Computed values

Task: estimate the LDA result for VNi in Pm-3m.
Answer: net spin moment 0.00 μ_B/atom

In the lab, MgSe (zinc blende, F-43m) shows a band gap of 4.05 eV (300 K).
Task: estimate the rMGGAC result for wurtzite MgSe in P63mc.
Answer: calculated lowest direct band-gap energy E_dir 4.198 eV

Q: What does r2SCAN+rVV10 give for Rh2Re in Cmcm, No. 63?
A: The average volume per atom is 13.8 Å^3/atom.

Task: estimate the HSEsol result for Lu5Y3O4 in C2, No. 5.
Answer: density of states within about 0.4 eV of the Fermi energy 0.394 states/eV per atom

Q: What does PBEsol give for double perovskite La2MgGeO6 (remark: without LO-TO splitting)?
A: The ω_max(Γ) is 707 cm⁻¹.

Task: estimate the mBEEF result for WSn3S6Se2 in P3m1, No. 156.
Answer: density of states within about 0.4 eV of the Fermi energy 0.173 states/eV per atom

Q: What does BEEF-vdW give for Al2TaNb in Cmmm, No. 65?
A: The average volume per atom is 16.8 Å^3/atom.

Task: estimate the r2SCAN+D3(BJ) result for Sc2LaH3At6 in Cm, No. 8 (with the lattice vectors of LaSc2F3At6).
Answer: lowest ω_opt(Γ) (< 0 if imaginary) -98.31 cm⁻¹

Task: estimate the r2SCAN+rVV10 result for Rb2MoI4Br2 in I4/mmm.
Answer: average volume per atom 36.9 Å^3/atom

Q: What does HSE06 give for V2Nb4C3 in P31m, No. 157?
A: The second-order elastic constant C33 is 451.8 GPa, the second-order elastic constant C44 is 72.86 GPa, the VRH Poisson's ratio is 0.327, the polycrystalline longitudinal elastic wave velocity v_l is 7.133 km/s, the transverse acoustic velocity v_T in polycrystalline form is 3.617 km/s and the Debye temperature from elastic constants is 515.7 K.

Q: What does r2SCAN give for Al4AsSb3 in I-42m, No. 121?
A: The lowest ω_opt(Γ) (< 0 if imaginary) is 78.11 cm⁻¹.

Task: estimate the LDA result for CuAuRb2Se2 in C2/m, No. 12.
Answer: average electron effective mass 0.38 m_e

In the lab, In3Sc (Pm-3m) shows a volume of 22.18 Å³/atom (diffraction).
Q: What does PBEsol give for In3Sc in Fm-3m, No. 225?
A: The average volume per atom is 23.7 Å^3/atom.

Q: What does LDA give for Mg2Ge2AsP3 in C2, No. 5?
A: The ΔH_f is -0.28 eV/atom.

Task: estimate the r2SCAN result for CoAlGe in P4/nmm (+1% biaxial strain in the (110) plane) (remark: without LO-TO splitting).
Answer: ω_max(Γ) 355 cm⁻¹

As measured, GaNiFe2 (F-43m) has a saturation moment per atom of 1.222 μB (inverse Heusler, Hg2CuTi type, SQUID magnetometry).
Q: What does PBEsol+SOC give for GaNiFe2 in F-43m, No. 216?
A: The net spin moment is 1.21 μ_B/atom.

Task: estimate the GFN1-xTB (tight binding) result for In3BP4 in R3m, No. 160 (remark: without LO-TO splitting).
Answer: ω_max(Γ) 644 cm⁻¹

Q: What does PBEsol0 give for LiSeO3F in C2/m, No. 12 (with the lattice vectors of LiSO3F)?
A: The calculated lowest direct band-gap energy E_dir is 6.610 eV.

Task: estimate the MS-PBEl result for L12 CrNi3 in Pm-3m (+2% uniaxial strain along [001], other dimensions held).
Answer: density of states within about 0.2 eV of the Fermi energy 0.965 states/eV per atom, average Fermi velocity 2.109 10⁵ m/s, spin polarisation in the vicinity of the Fermi level 76.51 %, largest local spin magnetic moment μ_spin 2.665 μ_B, E_strain 3.247 meV per atom and uniaxial stress σ (positive in tension) 5.283 GPa

Task: estimate the HSE06 result for AgPtTi in I4mm, No. 107.
Answer: density of states within about 0.2 eV of the Fermi energy 0.306 states/eV per atom and average Fermi velocity 5.408 10⁵ m/s

Task: estimate the r2SCAN result for CuAl2AsSe2 in I-4m2.
Answer: lowest ω_opt(Γ) (< 0 if imaginary) 66.27 cm⁻¹

Task: estimate the LDA result for Ra2Rb2SO2 in C2/m, No. 12.
Answer: average volume per atom 30.0 Å^3/atom

Task: estimate the PBEsol result for Ag2ScNaCl6 in R3, No. 146 (+1.5% (0001) biaxial strain).
Answer: lowest ω_opt(Γ) (< 0 if imaginary) 32.32 cm⁻¹, mean clamped-ion dielectric constant 3.863, orientationally averaged refractive index in the long-wavelength limit 1.966 and signed birefringence (n_ε − n_ω) -0.052

Q: What does PBEsol give for Ga3ZnSc3Ge2 in P-62m, No. 189?
A: The lowest ω_opt(Γ) (< 0 if imaginary) is 86.87 cm⁻¹, the phonon-limited basal-plane resistivity at room temperature is 46.60 uOhm cm, the phonon-limited resistivity along the c axis at room temperature is 48.52 uOhm cm, the e-ph coupling constant is 0.391 and the electron mean free path at room temperature is 4.795 nm.